First-principles data

We ran BLYP on monoclinic Ba2V4Te3O18 (space group #15) (remark: it relaxed far from the starting structure) and found that its lattice parameter a is 21.064 angstrom, its unit-cell parameter b is 6.013 angstrom, its c-axis lattice parameter is 15.282 angstrom and its unit cell parameter beta is 99.99 deg.
We ran optB86b-vdW on CeRh3 (space group Pm-3m) and found that its E_f is -0.6 eV/atom.
Measurements on Sc2O3 (Ia-3) find a band gap of 6.0 eV (approximate). We ran CAM-B3LYP on cubic Sc2O3 (space group Ia-3) (on the r2SCAN structure) and found that its computed E_g (direct) is 8.91 eV.
Experimentally, CaSi2B2O8 (Pnma) has a volume of 10.46 Å³/atom (diffraction). We ran r²SCAN+D4 on danburite (CaSi2B2O8) and found that its cell volume per atom is 10 Å^3/atom.
Experimentally, Cu6Sn5 (C2/c) has a formation enthalpy of -77.4 kJ/mol (η', 298 K). We ran RPBE on monoclinic Cu6Sn5 (space group #15) and found that its E_f is 0.0 eV/atom.
When Cr3Si (space group Pm-3n) is calculated with HSEsol, the K_0 is 104 GPa.
In experiments on Y2S3 (P21/m), the band gap is 2.58 eV (monoclinic). We ran PBE0 on δ-yttrium(III) sulfide and found that its computed E_g (direct) is 3.08 eV.
When orthorhombic KGaSnSe4 (space group #23) is calculated with SCAN, the lattice parameter a is 6.450 angstrom, the unit-cell parameter b is 8.254 angstrom and the c-axis lattice parameter is 8.247 angstrom.
We ran PBE+D3 on orthorhombic BaDy2CuO5 (space group #62) (remark: in its own antiferromagnetic order; 4f moments left out) and found that its magnetization M is 0.0 μB per atom.
Experiment gives V3Ge (Pm-3n) a formation enthalpy of -141.2 kJ/mol (cubic, 298 K). We ran MACE-MPA-0 (a learned potential that was trained on PBE), at its own relaxed structure and not DFT's on A15 V3Ge (space group Pm-3n) and found that its E_f is -0.3 eV/atom.
When monoclinic hexavanadium tridecaoxide (V6O13) (space group #12) is calculated with PBE0, the single-crystal elastic constant C33 is 250 GPa, the single-crystal elastic constant C44 is 63.8 GPa and the single-crystal elastic constant C66 is 57.0 GPa.
As measured, CoTiO3 (R-3) has a volume of 10.31 Å³/atom (diffraction). We ran PBE+D3 on rhombohedral cobalt(II) titanate (CoTiO3) (space group #148) (remark: D3 may have made this false) and found that its cell volume per atom is 10 Å^3/atom.
When C15 ZrZn2 (space group Fd-3m) is calculated with vdW-DF2, the site-resolved spin magnetic moment of Zr is 0.50 μB.
In experiments on KO2 (I4/mmm), the volume is 18.16 Å³/atom (diffraction). When tetragonal KO2 (space group I4/mmm) is calculated with MS2, the cell volume per atom is 18 Å^3/atom.
When CdCl2-type nickel(II) iodide (on the r2SCAN+D4 structure) is calculated with HSE06 (remark: on the structure from r²SCAN+D4, of the electrons alone, at long wavelengths), the refr. index is 2.35 and the birefringence Δn is 0.345.
We ran r²SCAN+D4 on rhombohedral LuCo3 (space group #166) and found that its magnetization M is 1.1 μB per atom.
Experimentally, PbS (Fm-3m) has a formation enthalpy of -98.3 kJ/mol (galena, 298.15 K). We ran revPBE on galena (lead(II) sulfide) (space group #225) and found that its E_f is -0.5 eV/atom.
In experiments on SbF3 (Ama2), the volume is 16.76 Å³/atom (diffraction). We ran PBEsol on SbF3 (space group Ama2) and found that its cell volume per atom is 16 Å^3/atom.
When matlockite-type lead bromofluoride is calculated with PBE0, the computed E_g (direct) is 4.25 eV.
In the lab, K (Im-3m) shows a bulk modulus of 3.2 GPa (experimental value quoted from Kittel's table). We ran HSEsol on body-centered cubic potassium metal and found that its K_0 is 4 GPa.
When orthorhombic Cs2CuNbSe4 (space group #70) (on the r2SCAN+rVV10 structure) is calculated with G₀W₀@PBE, the computed band gap is 2.9 eV.
We ran RPBE on orthorhombic chrome carbide (Cr3C2) (space group #62) and found that its magnetization M is 0.0 μB per atom.
In experiments on MnIrSn (F-43m), a = 6.182 Å (diffraction). When half-Heusler MnIrSn is calculated with r²SCAN+D4, the lattice parameter a is 6.118 angstrom.
We ran LAK on B1 magnesium sulphide and found that its single-crystal elastic constant C33 is 147 GPa, its single-crystal elastic constant C44 is 64.5 GPa and its single-crystal elastic constant C66 is 64.5 GPa.